| formula | symmetry | system | experimental value | theory | remark | ω_max(Γ) [cm^-1] |
|---|---|---|---|---|---|---|
| monoclinic NbAsP | C2/m, no. 12 | - | - | DFT (r2SCAN) | without LO-TO splitting | 375 |
| tetragonal Rb2LiIrCl6 | I4/m, no. 87 | - | - | DFT (r2SCAN) | doubtful; without LO-TO splitting | 334 |
| WRh4 | I4/mmm | - | - | DFT (PBEsol) | without LO-TO splitting | 243 |
| monoclinic ScSb3Se4Te2 | Cm, no. 8 | - | - | r2SCAN+D3(BJ) | without LO-TO splitting | 247 |
| MgCdTeS | Pm | +5.4% shear strain between [001] and [010] | - | hybrid DFT (HSE06) | without LO-TO splitting | 331 |
| orthorhombic PtGe2 (platinum digermanide) | Pnnm, no. 58 | +2.4% uniaxial strain parallel to [001] | - | DFT (PBEsol) | without LO-TO splitting | 250 |
| cubic IrRhCdPb | F-43m, no. 216 | - | - | DFT (r2SCAN) | without LO-TO splitting | 158 |
| MoCo3 | I4/mmm | - | - | SevenNet-0 (machine-learned potential) | without LO-TO splitting | 224 |
| monoclinic Pb5SnTe6 | C2/m, no. 12 | ε_biax = +2.25% in the (100) plane, all other strains zero | - | DFT (r2SCAN) | without LO-TO splitting | 101 |
| orthorhombic Ti6HfNb2In3 | Cmmm, no. 65 | under biaxial strain of -2.4% in the (001) plane | - | DFT (PBEsol) | without LO-TO splitting | 252 |
| LuAsO4 | I41/a | on the lattice of LuVO4 | unstrained LuAsO4 (I41/amd): highest zone-centre phonon 905 cm⁻¹ (polarised Raman) | DFT (r2SCAN) | without LO-TO splitting | 815 |
| rhombohedral CrGeS2 | R-3m, no. 166 | - | - | DFT (PBEsol) | not the ground state; without LO-TO splitting | 345 |
| hexagonal SrPd2In | P63/mmc, no. 194 | -0.5% uniaxial strain parallel to [11-20] | - | DFT (PBEsol) | without LO-TO splitting | 192 |
| tetragonal TaRu5Si4 | P4/mmm, no. 123 | - | - | DFT (r2SCAN) | without LO-TO splitting | 457 |
| BaRh2GeAs | I4mm | +3% biaxial strain in the (001) plane, other dimensions held | - | MACE-MPA-0 (machine-learned potential) | without LO-TO splitting | 205 |
| orthorhombic Sc2HfN3 | Immm, no. 71 | - | - | PET-OMAD-S (machine-learned potential) | without LO-TO splitting | 583 |
| orthorhombic TiMoGe2Si2 | Amm2, no. 38 | +1% uniaxial strain parallel to [001] | - | CHGNet 0.3.0 (machine-learned potential) | without LO-TO splitting | 246 |
| hexagonal SrO (strontia) | P63/mmc, no. 194 | wurtzite input cell | SrO (Fm-3m): highest zone-centre phonon 224 cm⁻¹ | r2SCAN+D3(BJ) | without LO-TO splitting | 325 |
| orthorhombic Y2PdCdAl4 | Amm2, no. 38 | - | - | PET-OMat-S (machine-learned potential) | without LO-TO splitting | 364 |
| trigonal Co2In3 | P-3m1, no. 164 | - | - | PET-OMat-S (machine-learned potential) | without LO-TO splitting | 216 |
| orthorhombic BaMnSnSb | Cmcm, no. 63 | - | - | DFT (PBEsol) | without LO-TO splitting | 219 |
| rhombohedral Hf2Mn3Ir | R-3m, no. 166 | under biaxial strain of -2% in the (11-20) plane | - | DFT (r2SCAN) | not the ground state; without LO-TO splitting | 377 |
| orthorhombic Sc2AlN3 | Immm, no. 71 | - | - | DFT (PBEsol) | without LO-TO splitting | 624 |
| trigonal RbLiHgF6 | P312, no. 149 | - | - | hybrid DFT (HSE06) | without LO-TO splitting | 467 |
| Rb2K3AgO2Te | Pmm2 | +2% biaxial strain in the (100) plane | - | DFT (PBEsol) | without LO-TO splitting | 518 |
| trigonal Sn2S3 (tin sesquisulfide) | P-3m1, no. 164 | - | - | r2SCAN+rVV10 | without LO-TO splitting | 299 |
| Cs6OPo2 | P-3m1 | - | - | DFT (PBEsol) | without LO-TO splitting | 212 |
| cubic ZrPt3B | Pm-3m, no. 221 | - | - | DFT-LDA | without LO-TO splitting | 510 |
| trigonal BaMgAu2Al2 | P-3m1, no. 164 | - | - | PET-MAD-S 1.6 (machine-learned potential) | without LO-TO splitting | 302 |
| tetragonal K2TlTaSe4 | I-42m, no. 121 | under biaxial strain of -3.6% in the (001) plane | - | DFT (r2SCAN) | without LO-TO splitting | 273 |
| tetragonal ordered Ta0.5Nb0.5W0.5Mo0.5 | P4mm, no. 99 | - | - | SevenNet-0 (machine-learned potential) | without LO-TO splitting | 199 |
| orthorhombic InGa3Al2P6 | Pmm2, no. 25 | - | - | DFT (PBEsol) | without LO-TO splitting | 445 |